Calculated properties

Formula & Space group & System & Method & Remark & Result & observed \\
\hline
ordered SnSe₀.₅Te₀.₅ & #166 & - & PET-OMat-S (machine-learned potential) & - & elastic constant C44 36.11 GPa; Voigt-Reuss-Hill Poisson ratio ν_VRH 0.313; longitudinal acoustic velocity (polycrystalline average) 3.327 km/s; S-wave velocity of the polycrystalline material 1.736 km/s; Debye characteristic temperature from elastic data 185.7 K & - \\
AlCuSSe & #160 & - & DFT (PBE) & - & elastic constant C44 15.00 GPa & - \\
Al3As2Sb & P3m1 & on the lattice of Ga3As2Sb & PET-OMAD-S (machine-learned potential) & - & elastic constant C44 29.60 GPa; Voigt-Reuss-Hill Poisson ratio ν_VRH 0.280; longitudinal acoustic velocity (polycrystalline average) 5.165 km/s; S-wave velocity of the polycrystalline material 2.854 km/s; Debye characteristic temperature from elastic data 325.6 K & - \\
wurtzite InAs & P63mc & - & DFT-LDA & doubtful & elastic constant C44 22.01 GPa; Voigt-Reuss-Hill Poisson ratio ν_VRH 0.307; theoretical Vickers hardness (Hv, empirical model) 3.983 GPa; longitudinal acoustic velocity (polycrystalline average) 4.073 km/s; S-wave velocity of the polycrystalline material 2.151 km/s; Debye characteristic temperature from elastic data 236.8 K & InAs (F-43m): Poisson's ratio = 0.3, Knoop hardness = 380 kgf/mm², or 3.73 GPa (25 g load, orientation-dependent), longitudinal speed of sound = 4.2 km/s, transverse speed of sound = 2.35 km/s; InAs (zincblende, F-43m): Debye temperature = 250.9 K (0 K, calorimetric) \\
chromium zirconium hafnium nitride CrZrHfN₃ & #156 & - & PET-OMat-S (machine-learned potential) & - & elastic constant C44 156.9 GPa; ω_max(Γ) of the simulation cell 535.3 1/cm; Voigt-Reuss-Hill Poisson ratio ν_VRH 0.240; longitudinal acoustic velocity (polycrystalline average) 6.524 km/s; S-wave velocity of the polycrystalline material 3.816 km/s; Debye characteristic temperature from elastic data 569.9 K & - \\
Ba & Fm-3m & - & DFT (PBEsol) & - & elastic constant C44 10.65 GPa; Voigt-Reuss-Hill Poisson ratio ν_VRH 0.268 & Ba (bcc, Im-3m): Poisson's ratio = 0.28 (polycrystal, derived from measured elastic moduli) \\
K4Br3Cl & Im-3m & - & r2SCAN+D4 & - & elastic constant C44 7.13 GPa; Voigt-Reuss-Hill Poisson ratio ν_VRH 0.268; longitudinal acoustic velocity (polycrystalline average) 3.438 km/s; S-wave velocity of the polycrystalline material 1.936 km/s; Debye characteristic temperature from elastic data 206.5 K & - \\
cadmium mercury zinc selenide CdHgZnSe₃ & #156 & - & DFT (PBEsol) & doubtful & elastic constant C44 15.38 GPa; Voigt-Reuss-Hill Poisson ratio ν_VRH 0.363; longitudinal acoustic velocity (polycrystalline average) 3.456 km/s; S-wave velocity of the polycrystalline material 1.601 km/s; Debye characteristic temperature from elastic data 180.1 K & - \\
Cd₅Hg₂S₆Te & #160 & - & Stillinger-Weber (force field) & - & elastic constant C44 28.73 GPa; Voigt-Reuss-Hill Poisson ratio ν_VRH 0.279; longitudinal acoustic velocity (polycrystalline average) 4.209 km/s; S-wave velocity of the polycrystalline material 2.329 km/s; Debye characteristic temperature from elastic data 260.6 K & - \\
ordered AlP₀.₅Sb₀.₅ & #115 & - & SevenNet-l3i5 (machine-learned potential) & - & elastic constant C44 36.42 GPa; Voigt-Reuss-Hill Poisson ratio ν_VRH 0.293; theoretical Vickers hardness (Hv, empirical model) 4.475 GPa; longitudinal acoustic velocity (polycrystalline average) 5.478 km/s; S-wave velocity of the polycrystalline material 2.961 km/s; Debye characteristic temperature from elastic data 334.8 K & - \\
InAl₂Bi₃ intermetallic & #156 & - & DFT (PBE) & - & elastic constant C44 17.08 GPa; Voigt-Reuss-Hill Poisson ratio ν_VRH 0.281; longitudinal acoustic velocity (polycrystalline average) 3.134 km/s; S-wave velocity of the polycrystalline material 1.728 km/s; Debye characteristic temperature from elastic data 174.3 K & - \\
Pt & Fm-3m & - & DFT (PBEsol) & - & elastic constant C44 81.09 GPa & C44 = 76.5 GPa (fcc) \\
ordered Mg₀.₅Zn₀.₅GeO₃ & #146 & - & SevenNet-l3i5 (machine-learned potential) & - & elastic constant C44 47.17 GPa; Voigt-Reuss-Hill Poisson ratio ν_VRH 0.309; longitudinal acoustic velocity (polycrystalline average) 6.886 km/s; S-wave velocity of the polycrystalline material 3.622 km/s; Debye characteristic temperature from elastic data 555.6 K & - \\
ordered Si₀.₅Sn₀.₅ & #186 & - & DFT (PBEsol) & - & elastic constant C44 30.58 GPa; Voigt-Reuss-Hill Poisson ratio ν_VRH 0.242; theoretical Vickers hardness (Hv, empirical model) 5.801 GPa; longitudinal acoustic velocity (polycrystalline average) 4.993 km/s; S-wave velocity of the polycrystalline material 2.912 km/s; Debye characteristic temperature from elastic data 320.9 K & - \\
Ti & #225 & - & LAK & - & elastic constant C44 72.27 GPa; orientationally averaged unscreened plasma frequency 5.111 eV; mean ρ0 × λ over crystal directions 6.918 10⁻¹⁶ Ω m²; Voigt-Reuss-Hill Poisson ratio ν_VRH 0.320; longitudinal acoustic velocity (polycrystalline average) 6.176 km/s; S-wave velocity of the polycrystalline material 3.178 km/s & Ti (P63/mmc): plasma energy = 2.52 eV (Drude fit by eye to infrared optical constants), transverse speed of sound = 3.125 km/s (polycrystal, 295 K); Ti (alpha, hcp, P63/mmc): Poisson's ratio = 0.33 (commercially pure); Ti (phase not stated): longitudinal speed of sound = 6070 m/s (polycrystal, 293 K, isotropic, unbounded solid) \\
vanadium cobalt silicide VCoSi & #216 & - & DFT (PBE) & - & elastic constant C44 112.2 GPa & - \\
Pd₃Li₂SN₈ & #166 & - & MACE-MPA-0 (machine-learned potential) & - & elastic constant C44 35.93 GPa & - \\
calcium titanium ruthenium oxide Ca₂TiRuO₆ & #123 & - & SevenNet-0 (machine-learned potential) & - & elastic constant C44 61.16 GPa; Voigt-Reuss-Hill Poisson ratio ν_VRH 0.326; longitudinal acoustic velocity (polycrystalline average) 7.718 km/s; S-wave velocity of the polycrystalline material 3.918 km/s; Debye characteristic temperature from elastic data 572.4 K & - \\
MnNi₄ intermetallic & #166 & - & MEAM (force field) & - & elastic constant C44 67.00 GPa; Voigt-Reuss-Hill Poisson ratio ν_VRH 0.305; longitudinal acoustic velocity (polycrystalline average) 5.689 km/s; S-wave velocity of the polycrystalline material 3.013 km/s; Debye characteristic temperature from elastic data 447.7 K & - \\
VSr₂SbO₆ & #123 & - & PET-OMat-S (machine-learned potential) & - & elastic constant C44 79.63 GPa & - \\
gallium aluminum phosphide GaAl₂P₃ & #119 & - & PET-MAD-S 1.6 (machine-learned potential) & - & elastic constant C44 62.45 GPa & - \\
Y3TlZnP4 & P-43m & - & DFT-LDA & - & elastic constant C44 4.38 GPa & - \\
LiAg₂Ga intermetallic & #225 & on the lattice of LiAg2Al & DFT (PBEsol) & - & elastic constant C44 59.36 GPa; Voigt-Reuss-Hill Poisson ratio ν_VRH 0.335 & - \\
ordered GeS₁.₅Se₀.₅ & #156 & - & MACE-MPA-0+D3(BJ) (machine-learned potential) & doubtful: the cell is unstable against strain in DFT & elastic constant C44 5.85 GPa; Voigt-Reuss-Hill Poisson ratio ν_VRH 0.301 & - \\